First-principles data

Within r²SCAN, NaCaLaF6 (space group P3) (-1% biaxial strain in the (0001) plane) is found to have an energy relative to the unstrained cell of 1.061 meV/atom and a mean in-plane stress, positive in tension of -1.296 GPa. NbHf₃C₄ (space group Pmmm) was studied in SCAN, where its density of states within about 0.2 eV of the Fermi level equals 0.197 states/eV per atom. Rh₃Cu₂In (space group P4/mmm) was studied in PBEsol+SOC, where its computed band gap equals 0.0 eV. In the lab, unstrained InAs (F-43m) shows a volume of 27.79 Å³/atom (diffraction). wurtzite indium arsenide (-1% uniaxial strain parallel to [112̄0]) was studied in PET-MAD-S 1.6 (machine-learned potential), where its volume equals 28 Å³ per atom. W₃Cu₂Al₃ (space group P3m1) was studied in DFT-LDA, where its density of states within about 0.2 eV of the Fermi level equals 0.598 states/eV per atom. When PbTe (altaite, Fm-3m) is measured, the density is 8.16 g/cm³ (293 K). Within GGA-PBEsol, lead telluride (PbTe) (space group P6₃/mmc) is found to have a lattice constant a of 4.469 Å, a lattice constant c of 7.850 Å, a density of 8.188 g/cm³ and a mean distance to the nearest neighbour of 3.242 Å. BaBi₂O₄ (space group C2/m) (at a pressure of 6 GPa) was studied in MACE-MPA-0+D3(BJ) (machine-learned potential), where its lowest optical phonon at the zone centre (negative if imaginary) equals 44.04 cm⁻¹. FeRh₂In (space group P4/mmm) (at a pressure of 9 GPa) was studied in SCAN, where its net moment equals 1.1 μB per atom.